DFT results

Calculations on Pb₄CdTe₅ [I4/mmm, tetragonal] with GFN1-xTB (tight binding) yield an atomic volume of 30.0 Å³ per atom.
Measurements on Cd (P63/mmc) at ambient pressure find a volume of 21.59 Å³/atom (diffraction). Calculations on hcp elemental cadmium (under 1.5 GPa) with SOGGA yield an atomic volume of 20.2 Å³ per atom.
With r²SCAN, we obtain for CaAuAs [P-6m2, hexagonal] an atomic volume of 22.7 Å³ per atom.
As measured, GaP (F-43m) has a volume of 20.24 Å³/atom (diffraction). With LDA, we obtain for gallium monophosphide (GaP) [P6₃/mmc, hexagonal] an atomic volume of 16.5 Å³ per atom.